Calculated properties

Compound & Space group & lab value & Functional & Result \\
\hline
MgBeAl2Si2N6 & Cm & - & DFT-HSE06 & calculated smallest direct gap 6.13 eV \\
monoclinic AgIr(SO$_4$)$_2$ & C2/m, #12 & - & DFT-HSE06 & calculated smallest direct gap 3.66 eV; calculated band gap with SOC 3.66 eV; ρ 5.19 g/cc; E$_{hull}$ (compound itself excluded from the hull) -16 meV per atom \\
rhombohedral BiSiTe$_3$ & R$\bar{3}$, #148 & band gap 0.25 eV (infrared absorption edge) & DFT-HSE06 & calculated smallest direct gap 1.24 eV; calculated band gap with SOC 0.40 eV \\
monoclinic Al$_3$BN$_4$ & Cm, #8 & - & DFT-HSE06 & calculated smallest direct gap 5.29 eV \\
triclinic Ti$_4$Sb$_2$S$_{11}$ & P$\bar{1}$, #2 & - & DFT-HSE06 & calculated smallest direct gap 0.68 eV; calculated band gap with SOC 0.65 eV \\
monoclinic HfTaO$_3$N & P2$_1$/c, #14 & Ta0.5Hf0.5N0.5O1.5 (alloy, P21/c): smallest direct gap 2.66 eV (diffuse reflectance) & DFT-HSE06 & calculated smallest direct gap 3.63 eV \\
hexagonal Sr$_3$Lu(BO$_3$)$_3$ & P6$_3$mc, #186 & - & DFT-HSE06 & calculated smallest direct gap 5.44 eV; ρ 5.01 g/cc; E$_{hull}$ (compound itself excluded from the hull) 26 meV per atom \\
corundum-type indium sesquioxide & R$\bar{3}$c, #167 & density 7.311 g/cm³ (hexagonal); In2O3 (Ia-3): band gap 2.89 eV & DFT-HSE06 & calculated smallest direct gap 2.78 eV; ρ 7.27 g/cc; E$_{hull}$ (compound itself excluded from the hull) 26 meV per atom \\
SrCa3P2I2 & R-3m & - & DFT-HSE06 & calculated smallest direct gap 2.39 eV \\
hexagonal Sr$_2$PtO$_4$ & P$\bar{6}$2m, #189 & - & DFT-HSE06 & calculated smallest direct gap 2.45 eV; calculated band gap with SOC 2.44 eV \\
trigonal RaBi$_2$O$_6$ & P$\bar{3}$1m, #162 & - & DFT-HSE06 & calculated smallest direct gap 2.82 eV; calculated band gap with SOC 2.74 eV; ρ 7.60 g/cc; E$_{hull}$ (compound itself excluded from the hull) -22 meV per atom \\
monoclinic LiCaB$_9$ & C2/m, #12 & - & DFT-r2SCAN & calculated smallest direct gap 0.11 eV \\